First-principles data

| formula | symmetry | case | method | remark | result | lab value |
|---|---|---|---|---|---|---|
| Li2CsTeBr | I4mm | - | PBEsol | - | θD from elastic constants 156.0 K | - |
| SnGe5 | Imm2 | (010) plane strained biaxially by +4.5% | HSEsol | - | cell volume per atom 25.9 A^3/atom | - |
| TlOsOCl4 | C2/m | - | r2SCAN+rVV10 | - | wavenumber of the lowest-lying optical phonon at the Brillouin zone centre (negative if imaginary) 44.65 cm⁻¹ | - |
| AlTaO4 | P2/c | - | PET-OMat-S (machine-learned potential) | - | cell volume per atom 10.3 A^3/atom | AlTaO4 (C2/m): volume 11.73 Å³/atom (diffraction) |
| fluorite-type In2Pt | - | uniaxially strained by +2.25% along [110] | HSE03+SOC | - | D(E) averaged from about 0.2 eV below to about 0.2 eV above EF 0.351 states/eV per atom; average vF 12.01 10⁵ m/s; E(ε) − E(0) 3.740 meV/atom; uniaxial stress (tension positive) 2.246 GPa | - |
| Ba2Zn2SiSn | P-6m2 | - | PBEsol | - | cell volume per atom 28.3 A^3/atom | - |
| Cd3Au3Ag2 | C2/m | - | r²SCAN | - | mass per unit volume 12.92 g/cm3; lattice parameter along the a axis 7.744 angstrom; b-axis length 8.736 angstrom; c-axis length 5.808 angstrom; lattice angle β of the conventional cell 131.5 °; mean nearest-neighbour (NN) distance of gold for a coordination number of 12 2.970 angstrom | - |
| Nb2ZrSe4Te2 | P3m1 | - | HSE06+D3(BJ) | - | calculated Eg 0.00 eV | - |
| Ta3MoV2C6 | P4mm | - | r²SCAN | - | E_f -0.52 eV per atom | - |
| LuScTa2O8 | I-4m2 | - | PBEsol | - | wavenumber of the lowest-lying optical phonon at the Brillouin zone centre (negative if imaginary) -30.77 cm⁻¹; ε∞ (isotropic average) 4.317; n∞ (orientational average) 2.078; birefringence Δn (ne − no) 0.110 | - |
| GeTe | Cmcm | - | rev-vdW-DF2 | - | cell volume per atom 31.0 A^3/atom | GeTe (Fm-3m): volume 27.16 Å³/atom (diffraction) |
| AuCs2Cl | R3m | - | HSE06 | - | mass per unit volume 4.390 g/cm3; average nearest-neighbor distance 3.586 angstrom; lattice parameter along the a axis 4.959 angstrom; c-axis length 26.54 angstrom; average distance from the Cl site to its 6 nearest neighbors 3.557 angstrom | - |
| SrRb2O2 | P-3m1 | - | r²SCAN | without LO-TO splitting | maximum zone-center phonon frequency (no LO-TO splitting) 378 cm⁻¹ | - |
| zincblende MgSe | F-43m | (001) plane strained biaxially by -1.2% | HSE12 | - | calculated Eg 3.96 eV | unstrained MgSe (zinc blende, F-43m): band gap 4.05 eV (300 K) |
| La2InAl | Fm-3m | - | r²SCAN | - | D(E) averaged from about 0.2 eV below to about 0.2 eV above EF 0.389 states/eV per atom; average vF 4.691 10⁵ m/s; orientationally averaged unscreened plasma frequency 3.153 eV; directionally averaged resistivity–mean free path product 33.97 10⁻¹⁶ Ω m² | - |
| LiZrIn6 | P4/mmm | - | r²SCAN | - | bulk resistivity at room temperature 26.6 μΩ·cm | - |
| In2MgSe4 | P-42m | - | LDA | - | E_f -0.71 eV per atom | - |
| Ti2HfMoC4 | P2/m | on the lattice of Ti2WMoC4 | LAK | - | D(E) averaged from about 0.2 eV below to about 0.2 eV above EF 0.326 states/eV per atom | - |
| Zn2Cd4Se2Te3S | P1 | (100) plane strained biaxially by -1% | PBEsol | - | cell volume per atom 27.8 A^3/atom | - |
| NbAlO4 | P2/c | - | PBEsol | doubtful | directionally averaged hole effective mass (harmonic mean) 2.076 m₀ | - |
| Zr3ScGe2 | P-4m2 | - | PBEsol | - | elastic constant C33 263.9 GPa; elastic constant C44 64.66 GPa; orientationally averaged unscreened plasma frequency 3.413 eV; basal-plane Drude plasma energy ħω_p 3.782 eV; c-axis Drude plasma frequency 2.520 eV; directionally averaged resistivity–mean free path product 14.17 10⁻¹⁶ Ω m² | - |
| Cs2Pt3Se4 | Fmmm | - | PBEsol | - | cell volume per atom 28.8 A^3/atom | - |
| Zr3N2 | R-3m | uniaxially strained by +2.4% along [1-100] | HSE06 | - | D(E) averaged from about 0.2 eV below to about 0.2 eV above EF 0.296 states/eV per atom; E(ε) − E(0) 8.840 meV/atom; uniaxial stress (tension positive) 8.065 GPa | - |
| CuPdScGe2 | I-4m2 | (001) plane strained biaxially by -2.4% | PBEsol | - | wavenumber of the lowest-lying optical phonon at the Brillouin zone centre (negative if imaginary) 103.5 cm⁻¹ | - |